Simulation summary

WC gives In3AgLa2 (space group P3m1) (pressure: 1.5 GPa) a volume of 26 A^3/atom.

rVV10 gives Ga2SeS (space group P3m1) a volume of 24 A^3/atom.

r2SCAN predicts that Co7Ge (space group Fm-3m) has a volume of 11 A^3/atom.

LDA predicts that Ca2SCl2 (space group P-3m1) has a volume of 24 A^3/atom.

PET-OMat-S (machine-learned potential) gives Sn2Al2Se3S (space group Fmm2) (under uniaxial strain of -1.5% in the [010] direction) a volume of 26 A^3/atom.

HSE06 gives ZnCdMg2Se4 (space group Pmm2) a volume of 26 A^3/atom.

r2SCAN gives 15R-ZnS (space group R3m) (under uniaxial strain of -3% in the [1-100] direction) a volume of 19 A^3/atom. As measured, unstrained ZnS (15-layer polytype, R3m) has a volume of 19.85 Å³/atom (diffraction).

r2SCAN gives Ni6Rh3Sc2Y (space group C2/m) a volume of 14 A^3/atom.

PBEsol gives InAgZn (space group P4/nmm) a volume of 18 A^3/atom.

SOGGA gives 27R-SiC (under uniaxial strain of +1.5% in the [1-100] direction) a volume of 10 A^3/atom. Experiment gives unstrained SiC (27-layer polytype, R3m) a volume of 10.34 Å³/atom (diffraction).

OFR2 gives Co2MnGe (space group Fm-3m) (under uniaxial strain of -0.8% in the [111] direction) a volume of 11 A^3/atom.

OFR2 predicts that In3BP3As (space group Amm2) has a volume of 22 A^3/atom.

r2SCAN predicts that IrVGe (space group F-43m) has a volume of 16 A^3/atom.

mBEEF gives TiTlAuAg2Te4 (space group P-42m) a volume of 33 A^3/atom.

PET-OMat-S+D3(BJ) (machine-learned potential) predicts that Al2BAs3 (space group Imm2) has a volume of 19 A^3/atom.

LDA predicts that SnAgAuPd (space group I-4m2) has a volume of 17 A^3/atom.

PBEsol predicts that Pb2SnCGe2 (space group I-4m2) has a volume of 26 A^3/atom.

r²SCAN-L predicts that TiZrC2 (space group P-3m1) has a volume of 12 A^3/atom.

PET-OMAD-S+D3(BJ) (machine-learned potential) predicts that C2HgN2 (space group I-42d) (pressure: 1.5 GPa) has a volume of 18 A^3/atom. In the lab, C2HgN2 (I-42d) at ambient pressure shows a volume of 20.64 Å³/atom (diffraction).

r2SCAN gives Rb2MnCl5Br (space group I4mm) a volume of 28 A^3/atom.

PBEsol gives Pd2Al (space group I4/mmm) a volume of 14 A^3/atom.

optPBE-vdW gives InAg2F5 (space group Immm) a volume of 16 A^3/atom.

PBEsol gives AlLa2 (space group P4/mmm) a volume of 29 A^3/atom.

PBEsol gives Mg4CdS2Se3 (space group R3m) a volume of 25 A^3/atom.